Calculated properties

| Compound | Space group | Method | Incompressibility [GPa] | experimental value |
|---|---|---|---|---|
| wolframite-type MgWO4 | P2/c | DFT (r2SCAN) | 149 | bulk modulus = 160 GPa (wolframite, powder, high-pressure x-ray diffraction) |
| delafossite PdCrO2 | - | DFT-PBEsol | 185 | - |
| 1T-TiSe2 | P-3m1 | optB88-vdW | 36 | - |
| TlCl | Pm-3m | BLYP | 18 | bulk modulus = 23.6 GPa |
| Al2 Fe1 O4 | Fd-3m, no. 227 | DFT-PBEsol | 198 | bulk modulus = 193.9 GPa (normal spinel, literature compression study) |
| Mn3 Sn1 | P63/mmc, no. 194 | DFT (LDA) | 190 | bulk modulus = 64.5 GPa (hexagonal kagome, antiferromagnetic, single crystal, 300 K, resonant ultrasound spectroscopy) |
| cubic SrTiO3 | - | B3LYP | 183 | bulk modulus = 174 GPa (perovskite, isotropic aggregate) |
| alunite (KAl3(SO4)2(OH)6) | - | optB86b-vdW, Reuss's bound, as under hydrostatic pressure | 59 | - |